- monoclinic potassium palladium cadmium chloride K2PdCd2Cl8 [C2/m]: PET-OMat-S (machine-learned potential) (remark: without LO-TO splitting) ω_max(Γ) 324 cm^-1
- cubic cerium dioxide: r2SCAN V/N 13.4 Å3/atom; vs measured: volume = 13.20 Å³/atom (diffraction)
- rhombohedral ruthenium zirconium niobium nitride RuZrNbN2 [R3m], -3% uniaxial strain along [0001], other dimensions held: r2SCAN ⟨dNN⟩ 2.126 angstrom, minimum first-shell distance around Ru 2.013 angstrom, longest Ru–X distance (X = first-shell neighbor) 2.013 angstrom
- triclinic C18H15ClF3NO [P1]: rVV10 (remark: doubtful: the cell isn't fully relaxed) V/N 10.0 Å3/atom
- trigonal S4 Sn2 Te2 Zr1 [P-3m1], -2.25% uniaxial strain along [11-20]: LDA density of electronic states g(E) within roughly 0.2 eV on either side of the Fermi level 0.317 states/eV per atom
- tetragonal titanium cobalt carbide TiCoC2 [P4/nmm]: revTPSS (remark: doubtful: it includes the strain energy of another functional's geometry) ΔHf -0.29 eV per atom
- hexagonal chromium molybdenum carbide CrMoC2 [P-6m2]: LDA density of electronic states g(E) within roughly 0.2 eV on either side of the Fermi level 0.262 states/eV per atom, Fermi-surface average of vF 4.419 10⁵ m/s
- tetragonal H8 Si1 [I-4m2], at 1 GPa: vdW-DF-C09 (remark: doubtful) average electron effective mass 0.69 m_0